First-principles data

| Formula | Space group | System | Method | Remark | Highest phonon wavenumber at q = 0 (without LO–TO splitting) [cm^-1] | measured |
|---|---|---|---|---|---|---|
| Ca3WO6 | C2/m | +3% uniaxial strain along [100] | PBEsol | without LO-TO splitting | 800 | unstrained Ca3WO6 (P21/c): highest zone-centre phonon 811 cm⁻¹ (powder, Raman) |